crystal & space group & system & functional & remark & result & expt. \\
\hline
beryllium nickel fluoride BeNi$_2$F$_6$ & P4$_2$/mnm & - & r²SCAN & - & K$_0$ 135 GPa & - \\
tetragonal TlInSe2 & I4/mcm & temperature: 300 & self-consistent phonons (a learned potential corrected by PBEsol, on DFT's structure as the potential relaxed it when warm) & - & static frequency of the softest superlattice mode at 300 K from SCPH using an interatomic potential corrected to PBEsol 15 cm^-1; static-limit frequency of the softest cell-doubling zone-boundary mode at 300 K from SCPH with a PBEsol-corrected interatomic potential 15 cm^-1; static frequency of the lowest zone-center optical phonon at 300 K (SCPH, PBEsol-corrected potential) 21 cm^-1; static SCPH frequency of the lowest Γ-point optical mode (when that mode is polar) at 300 K with a PBEsol-corrected potential 21 cm^-1; degree of anharmonicity at 300 K from SCPH with a PBEsol-corrected machine-learning potential 0.33; average atomic volume at 300 K calculated within SCPH on a PBEsol-corrected potential 27.81 Å3/atom & volume = 27.77 Å³/atom (diffraction) \\
ClOF$_3$ (chlorine oxytrifluoride) & P2$_1$/c & - & diffusion Monte Carlo on cohesion (with LDA's fixed nodes) & - & cohesive energy E$_{coh}$ from diffusion quantum Monte Carlo 1.59 eV atom⁻¹ & - \\
potassium calcium antimonide KCaSb & F$\bar{4}$3m & - & HSE06 & - & calculated minimum direct band gap 2.31 eV & - \\
lithium titanium fluoride LiTiF$_3$ & Pm$\bar{3}$m & - & r²SCAN & - & mean atomic volume 9.6 Å3/atom & - \\
SmCu5Sn & No. 62 & - & the Hubbard-I limit (on PBEsol, with multiplets scaled to measurement) & - & position of the empty 4f level relative to E$_F$ 1.14 eV; valency of the lanthanide ion within Hubbard-I 3 & - \\
V-Mo compound VMo$_3$ & P4/mmm & - & r²SCAN & - & density 9.39 g/cc; energy above the convex hull of competing phases -49 meV atom⁻¹; cohesive energy per atom 5.49 eV atom⁻¹; electronic DOS g(E$_F$) 0.50 per eV per atom & - \\
Li2(IO3)2(O2) & P1 & - & r²SCAN & the magnetic order is undecided & net spin moment 0.08 μB per atom & - \\
NaPS$_3$ & C222$_1$ & - & HSE06 & - & calculated minimum direct band gap 3.99 eV & - \\
potassium copper platinum chloride KCuPtCl$_6$ & R3 & - & r2SCAN+rVV10 & - & density 4.07 g/cc; energy above the convex hull of competing phases 101 meV atom⁻¹; cohesive energy per atom 3.14 eV atom⁻¹ & - \\
LiPO$_2$F$_2$ (lithium phosphorodifluoridate) & C2/m & - & r²SCAN & - & density 2.00 g/cc; energy above the convex hull of competing phases -20 meV atom⁻¹; cohesive energy per atom 4.75 eV atom⁻¹ & - \\
tungsten iron cobalt boride W$_4$FeCoB$_4$ & P4/mnc & - & r²SCAN & - & mean atomic volume 10.4 Å3/atom & - \\
manganese titanium ruthenium oxide Mn$_2$TiRuO$_6$ & P1 & - & r2SCAN+U & - & formation energy -2.18 eV atom⁻¹ & - \\
tin niobium sulfide SnNb$_3$S$_6$ & P$\bar{3}$1m & - & r²SCAN & - & mean atomic volume 20.1 Å3/atom & - \\
cesium cobalt iron oxide CsCoFeO$_4$ & R3 & - & r2SCAN+U & - & mean atomic volume 19.7 Å3/atom & - \\
K3NaO2 & Ibam & - & GGA-PBE & - & net spin moment 0.00 μB per atom & - \\
Gd$_4$CO$_4$ & R$\bar{3}$m & - & r²SCAN & - & mean atomic volume 15.1 Å3/atom & - \\
Ca-La-Pb compound Ca$_3$La$_2$Pb$_3$ & P6$_3$/mcm & - & r2SCAN+rVV10 & - & formation energy -0.74 eV atom⁻¹ & - \\
CsH$_3$IF$_3$ & R3 & - & GGA-PBE & - & formation energy -1.58 eV atom⁻¹ & - \\
CoPO$_4$ (cobalt(III) phosphate) & P3$_1$21 & - & r²SCAN & - & density 3.16 g/cc; energy above the convex hull of competing phases 42 meV atom⁻¹; cohesive energy per atom 5.09 eV atom⁻¹ & - \\
NbSBr & Imm2 & - & r²SCAN & - & r2SCAN high-frequency relative permittivity 8.41 & - \\
cesium gallium oxide CsGaO$_2$ & Cmce & - & r²SCAN & - & density 5.06 g/cc; energy above the convex hull of competing phases -134 meV atom⁻¹; cohesive energy per atom 4.30 eV atom⁻¹ & - \\
MgPo & F-43m & temperature: 300, mass of: Mg, mass: 112.4 & Boltzmann equation in r2SCAN, with Mg's mass set to 112.4 & - & r2SCAN Boltzmann-transport lattice thermal conductivity κ$_{lat}$ at 300 K, averaged over x, y and z, with the mass of one element artificially changed 7.59 W/mK; maximum directional κ$_L$ at 300 K from the r2SCAN phonon Boltzmann transport equation with one element's mass modified 7.59 W/mK; lattice thermal conductivity along the least conductive direction at 300 K (BTE, r2SCAN, one element's atomic mass modified) 7.59 W/mK; lattice thermal conductivity anisotropy κ$_{max}$/κ$_{min}$ at 300 K with one element's mass changed (BTE, r2SCAN) 1.00; κ$_{lat}$ (avg., isotopically pure, 300 K, r2SCAN-BTE, mass of one element modified) 7.76 W/mK; mean fractional linewidth ⟨Γ/ω⟩ at T = 300 K from the phonon BTE (r2SCAN, one element assigned a different mass) 1.4 % & - \\
C2H2NI & C2/m & - & r2SCAN+D4 & - & net spin moment 0.00 μB per atom & - \\